DFT results

With LDA, we obtain for delta-HfN (compare: structure) a volume in LDA of 11.15 Å³ per atom and a formation energy in LDA of -2.106 eV per atom. When it is measured, the volume is 11.53 Å³/atom (diffraction) and the formation enthalpy is -88.24 kcal/mol (cubic).
With LDA, we obtain for NiH (Fm-3m) (compare: elements) a volume in LDA of 6.00 Å³ per atom and a formation energy in LDA of -0.219 eV per atom. In the lab, it shows a formation enthalpy of -4.4 kJ/mol.
With LDA, we obtain for LaNiIn (P-62m) (compare: structure) a volume in LDA of 20.80 Å³ per atom and a formation energy in LDA of -0.492 eV per atom.
Calculations on CaBeO2 (I-42d) (compare: mixture) with LDA yield a volume in LDA of 9.62 Å³ per atom and a formation energy in LDA of -3.038 eV per atom.